monoclinic Cl₃GeK [P2₁/m], gap: G0W0, wavelength: 589, thickness: 500 by G₀W₀@r2SCAN -> one-shot GW gap Eg to which the spectrum is adjusted 6.01 eV
hexagonal InPdY [P6̄2m] by r2SCAN meta-GGA -> V/N 22 Å³/atom
BNb₂S MAX phase by DFT (PBE) -> elastic shear modulus 118 GPa, elastic modulus (E) 292 GPa
γ-CuLi₂O₄Zr by r2SCAN meta-GGA -> theoretical density 4.83 g/cm^3, formation energy ΔEcp relative to the most competing phases 34 meV atom⁻¹, atomisation energy per atom 5.39 eV/atom
orthorhombic AsAtI₂Ra₃ [Pmmm] by r2SCAN meta-GGA -> V/N 52 Å³/atom
rhombohedral F₄LiSr₂ [R3m] by r2SCAN meta-GGA -> V/N 17 Å³/atom
tetragonal CrO₆Sr₂Tc [I4/m] by r2SCAN+U -> E_form -2.6 eV/atom
LiFe2RuO6 [R3] by r2SCAN+rVV10 -> theoretical density 5.36 g/cm^3, formation energy ΔEcp relative to the most competing phases 16 meV atom⁻¹, atomisation energy per atom 5.13 eV/atom
post-perovskite CaO₃Pt by r2SCAN+rVV10 -> V/N 11 Å³/atom [measured: volume 11.40 Å³/atom (diffraction)]
V3Cl5F [P-1] by r2SCAN+U+rVV10 -> theoretical density 3.21 g/cm^3, formation energy ΔEcp relative to the most competing phases 76 meV atom⁻¹
orthorhombic AuBiCs₂ [Cmcm], start: r²SCAN by GW (G₀W₀@r2SCAN) -> computed band gap 1.8 eV
monoclinic Li₂S₃Si [Cc] by r2SCAN+rVV10 -> net magnetic moment μ 0.0 Bohr magnetons per atom